Measurements on GaAgS2 (I-42d) find a band gap of 2.75 eV (298 K). tetragonal GaAgS2 was studied in HSEsol, where its calculated smallest valence-to-conduction band separation at the same k-point equals 2.18 eV. When AlAs (F-43m) is measured, a = 5.661 Å (zincblende, 298 K). AlAs was studied in BEEF-vdW, where its length of lattice vector a equals 5.741 Å. In the lab, CrB (Cmcm) shows a volume of 8.55 Å³/atom (diffraction). Within r²SCAN, orthorhombic CrB is found to have a volume per atom of 8.3 A^3/atom. In the lab, AuRbI3 (C2/m) shows a volume of 40.85 Å³/atom (295 K, diffraction). AuRbI3 in C2/m was studied in PBE0, where its volume per atom equals 44.8 A^3/atom. Within PBE0, KTaO3 in Pm-3m (remark: the highest of several) is found to have a longitudinal-optical (LO) phonon frequency at the Brillouin zone center of 808 cm⁻¹. In experiments on Li2BeF4 (R-3), the formation enthalpy is -2273 kJ/mol (298 K, Kubaschewski's thermochemical tables). Li2BeF4 in R-3 was studied in LDA, where its formation enthalpy equals -3.31 eV/atom. In2La2BaSe7 in Pbam was studied in revTPSS, where its formation enthalpy equals -1.54 eV/atom. Measurements on AuRbCl4 (C2/c) find a formation enthalpy of -614 kJ/mol (isoperibol solution calorimetry). AuRbCl4 in C2/c was studied in r2SCAN+rVV10, corrected for spin-orbit coupling, where its formation enthalpy equals -1.19 eV/atom. In the lab, ScCu (Pm-3m) shows a volume of 17.26 Å³/atom (diffraction). B2 ScCu in Pm-3m was studied in vdW-DF-cx, where its volume per atom equals 16.6 A^3/atom. Experiment gives Nb4Ba5O15 (P-3m1) a band gap of 3.59 eV (powder, UV-vis diffuse reflectance). hexagonal perovskite Nb4Ba5O15 (at the r2SCAN geometry) was studied in r2SCAN with independent particles and HSE06's gap, where absorption reaches 1 per μm, where its calculated E_g (optical) equals 4.56 eV. Measurements on PbF2 (Fm-3m) find a highest zone-centre phonon of 257 cm⁻¹ (300 K, Raman scattering). Within r2SCAN+rVV10, PbF2 in Fm-3m (remark: without LO-TO splitting) is found to have a top zone-centre optical mode of 256 cm⁻¹. Measurements on TiN (Fm-3m) find a volume of 9.51 Å³/atom (diffraction). TiN was studied in RPBE, where its volume per atom equals 9.8 A^3/atom. When Ga2Y (P6/mmm) is measured, a = 4.217, c = 4.111 Å (diffraction). Within revPBE, Ga2Y in P6/mmm is found to have a length of lattice vector a of 4.248 Å and a lattice parameter c of 4.145 Å. In experiments on MgKF3 (Pm-3m), the electronic permittivity is 1.85 (single crystal, infrared reflectivity at room temperature). Within HSE06, perovskite MgKF3 (at the r2SCAN geometry) (remark: on the structure from r²SCAN) is found to have a high-frequency dielectric constant ε_∞ of 1.99. When Mo2Ag2O7 (P-1) is measured, a = 6.097, b = 7.507, c = 7.678 Å (295 K, powder XRD, on the paper's own axes). triclinic Mo2Ag2O7 was studied in r²SCAN, where its length of lattice vector a equals 6.070 Å, its length of lattice vector b equals 7.523 Å, its lattice parameter c equals 7.672 Å, its unit cell angle ∠(b, c) equals 111.51 °, its crystallographic angle β equals 92.50 ° and its unit-cell parameter γ equals 113.14 °. As measured, MoO3 (Pnma) has a highest zone-centre phonon of 996 cm⁻¹ (298 K, b_u Mo-O stretch, infrared). alpha-MoO3 in Pnma was studied in PET-MAD, harmonic, on a structure that the potential relaxed and DFT didn't (remark: without LO-TO splitting), where its top zone-centre optical mode equals 1016 cm⁻¹. Within vdW-DF3-opt2, Ni3Sn4 in C2/m is found to have a compression modulus of 104 GPa. When InTiNi2 (Fm-3m) is measured, the formation enthalpy is -114 kJ/mol (by high-temperature direct reaction calorimetry). InTiNi2 in Fm-3m was studied in vdW-DF3-opt2, where its formation enthalpy equals -0.37 eV/atom. When OsO2 (P42/mnm) is measured, the volume is 10.75 Å³/atom (diffraction). Within PET-OMATPES (a learned potential that was trained on r2SCAN), at its own relaxed structure and not DFT's, OsO2 in P4_2/mnm is found to have a volume per atom of 10.7 A^3/atom. In experiments on La2O2(SO4) (C2/c), the band gap is 5.3 eV (monoclinic). Within PBE+D3, La2O2(SO4) in C2/c is found to have a calculated energy gap of 4.75 eV. tetragonal Na3SbS4 in P-42_1c was studied in r2SCAN0, where its formation enthalpy equals -0.98 eV/atom. As measured, MoSrO4 (I41/a) has a static permittivity of 9.49 (ceramic, microwave frequency). Within LDA, scheelite-type MoSrO4 in I4_1/a is found to have a low-frequency dielectric constant of 9.8. Within PBEsol, SnCdNa2S4 in C2 is found to have a volume per atom of 26.3 A^3/atom. EuF3 in Pnma was studied in PBE, where its spin magnetic moment μ_S on the europium atom equals 5.94 μ_B.